Calculated properties

revPBE+D3 gives GaAlN2 [Cm, No. 8] a hole effective mass (harmonic mean over directions) of 0.647 m_e. WC predicts that α-Li2O ((110) plane strained biaxially by +3.6%, remaining dimensions unchanged) has an energy relative to the unstrained structure of 12.28 meV atom⁻¹ and a mean in-plane stress (negative in compression) of 6.231 GPa. DFT-PBE predicts that TiWO5 [Pmn21, No. 31] ((010)-plane biaxial strain: -1%) has a V/N of 13 A^3/atom. CHGNet 0.3.0 (machine-learned potential) predicts that Al2PAs [P3m1, No. 156] has a V/N of 22 A^3/atom. DFT-PBEsol predicts that AlVGe2 [R3m, No. 160] (at 10 gigapascals) has a V/N of 16 A^3/atom. PET-OMat-S (machine-learned potential) gives TiMoPt4 [F-43m, No. 216] (remark: without LO-TO splitting) a highest-frequency Γ mode without LO–TO splitting of 294 cm-1. DFT-PBE gives beta-LiGaO2 a unit cell dimension a of 5.459 Å, a lattice parameter b of 6.429 Å, a c-axis lattice parameter of 5.080 Å, a ρ of 4.048 g/cm³ and an avg. NN distance rNN of 1.899 Å. Experimentally, it has a = 5.406, b = 6.38, c = 5.013 Å (beta, orthorhombic, Pna2_1 setting, X-ray powder diffraction, on the paper's own axes) and a density of 4.19 g/cm³ (orthorhombic, class 2mm). rev-vdW-DF2 predicts that WMoO6 [P21/m, No. 11] has a V/N of 13 A^3/atom. SevenNet-l3i5 (machine-learned potential) gives LiAlNi4Se8 [F-43m, No. 216] a bulk modulus B0 of 71 GPa. rev-vdW-DF2 gives GeMoCSn [R3m, No. 160] an average DOS within approximately ±0.2 eV of the Fermi level of 0.891 states/eV per atom and a mean magnitude of the group velocity on the Fermi surface of 3.811 10⁵ m/s. PBE0@PBE gives α-cristobalite SiO2 [P41212, No. 92] a calculated E_gap of 8.2 eV. In experiments on SiO2 (amorphous, fused silica), the band gap is 9.0 eV (298 K). Stillinger-Weber (force field) gives Cd2SeTe [P-4m2, No. 115] ((001) plane strained biaxially by +3%, remaining dimensions unchanged) a lowest zone-center optical phonon frequency (negative if imaginary) of 86.79 cm-1. DFT-PBE predicts that ZnO [F-43m] has a bulk modulus B0 of 130 GPa. As measured, ZnO (wurtzite, P63mc) has a bulk modulus of 139.4 GPa. DFT-PBE predicts that Sn3Ge3As8 [R-3m] has an average DOS within approximately ±0.4 eV of the Fermi level of 0.586 states/eV per atom. DFT-PBEsol gives La2MnFeO6 [Fm-3m, No. 225] a highest spin moment of any atom of 3.398 μB. GFN1-xTB (tight binding) gives SiGe3 [P3m1, No. 156] ((0001)-plane biaxial strain: +2%) an energy relative to the unstrained structure of 8.760 meV atom⁻¹ and a mean in-plane stress (negative in compression) of 2.816 GPa. PET-OMat-S (machine-learned potential) predicts that InGa2Al5N8 [P-42m, No. 111] ((001)-plane biaxial strain: -1%) has an energy relative to the unstrained structure of 1.956 meV atom⁻¹ and a mean in-plane stress (negative in compression) of -2.701 GPa. DFT-PBE gives HfTaSSe3 [P3m1, No. 156] an average DOS within approximately ±0.4 eV of the Fermi level of 0.331 states/eV per atom. PBE+U predicts that BaEu2Ir4Ge16 [I4/mmm, No. 139] has a unit cell dimension a of 6.555 Å and a c-axis lattice parameter of 22.52 Å. WC predicts that Li6NSb [P-6m2, No. 187] has an average DOS within approximately ±0.2 eV of the Fermi level of 0.033 states/eV per atom. DFT-PBE predicts that PtPdIr2Si4 [Pm, No. 6] has a formation energy per atom of -0.7 eV per atom. revTPSS predicts that Sn5Si3 [P1, No. 1] has a V/N of 25 A^3/atom. revPBE predicts that Y2Si2O7 [P21/m] (+2% uniaxial strain along [100], other dimensions held) has a hole effective mass (harmonic mean over directions) of 4.779 m_e. DFT-PBEsol gives a 2D form of SnO (ΔL/L0 = +2.4% along the in-plane direction orthogonal to a shortest lattice vector, other dimensions clamped) an energy relative to the unstrained structure of 1.892 meV atom⁻¹ and a uniaxial stress as force per unit width (positive for tension) of 0.910 N/m.